First-principles data

RuCu3Al8 (C222), +2.4% biaxial strain in the (010) plane by GGA-PBEsol -> atomic volume 15.2 Å3/atom
TaPt2Se3Te3 (P3m1) by r2SCAN+D3(BJ) -> mass density 9.072 g/cc, mean nearest-neighbour (NN) spacing 2.616 Å, cell length a 3.792 Å, c-axis lattice parameter 17.50 Å, Ta-site bond length averaged over the 6 nearest neighbours 2.729 Å
PbGe2Cl6 (C2/m) by optB88-vdW -> theoretical lowest direct band-gap energy E_dir 2.610 eV
HfPd2In (P4/mmm), -1.5% uniaxial strain along [100] by r2SCAN meta-GGA -> lowest ω_opt(Γ) (< 0 if imaginary) 83.50 1/cm
yavapaiite-type SrGeP2O8 (C2/m), +2.4% biaxial strain in the (001) plane, other dimensions held by GGA-PBEsol -> median of the optical transition energies 11.18 eV, elastic strain energy 10.07 meV atom⁻¹, half-trace of the in-plane stress tensor (compression negative) 5.751 GPa
YTiGe (P4/nmm) by HSE06 hybrid DFT -> atomic volume 20.9 Å3/atom; vs measured: volume = 20.85 Å³/atom (diffraction)
InAl5N6 (P3m1), -3% biaxial strain in the (0001) plane, other dimensions held by PET-MAD-S 1.6 (machine-learned potential) -> elastic strain energy 29.75 meV atom⁻¹, half-trace of the in-plane stress tensor (compression negative) -15.22 GPa
CaBi2TiO6 (R3), at 16 GPa by GGA-PBEsol -> atomic volume 12.1 Å3/atom